{"formula": "Sr2Br3I", "sg": "P-6m2", "xc": "LDA", "formation energy [eV per atom]": -2.09}
{"formula": "half-Heusler MnCoSb", "sg": "F-43m", "xc": "GGA-PBEsol", "remark": "without LO-TO splitting", "highest zone-center phonon [cm⁻¹]": 256}
{"formula": "PtCuSn2", "sg": "P-3m1", "xc": "WC", "density of states within about 0.2 eV of the Fermi level [states/eV per atom]": 0.370, "mean Fermi velocity [10⁵ m/s]": 9.408, "shear modulus (Hill average) [GPa]": 35.08, "Young's modulus (Hill average) [GPa]": 95.29, "elastic constant C11 [GPa]": 138.4, "elastic constant C12 [GPa]": 102.9}
{"formula": "YLuAlN3", "sg": "Imm2", "case": "P = 4 GPa", "xc": "PET-MAD-S 1.6 (machine-learned potential)", "volume [Å³ per atom]": 11.9}
{"formula": "Cd3PSb", "sg": "Cmme", "case": "in the unit cell of Cd3PAs", "xc": "GGA-PBEsol", "mean distance to the nearest neighbour [Å]": 2.630, "mean distance from the Sb site to its 6 nearest neighbours [Å]": 2.814}
{"formula": "1T-hafnium diselenide", "sg": "P-3m1", "case": "+3% biaxial (0001) strain at constant perpendicular cell length", "xc": "GW (G0W0@PBEsol)", "theoretical smallest direct gap [eV]": 2.039, "lab value": "unstrained HfSe2 (1T, P-3m1): smallest direct gap 2.02 eV (reflectivity)"}
{"formula": "ZnRuPBi", "sg": "R3m", "xc": "GGA-PBE", "theoretical band gap [eV]": 0.00}
{"formula": "InGaN2", "sg": "Pna2_1", "xc": "r²SCAN", "density [g/cm³]": 6.600, "mean distance to the nearest neighbour [Å]": 2.001, "lattice constant a [Å]": 5.812, "lattice constant b [Å]": 6.750, "lattice constant c [Å]": 5.453, "shortest distance from Ga to another atom [Å]": 1.946}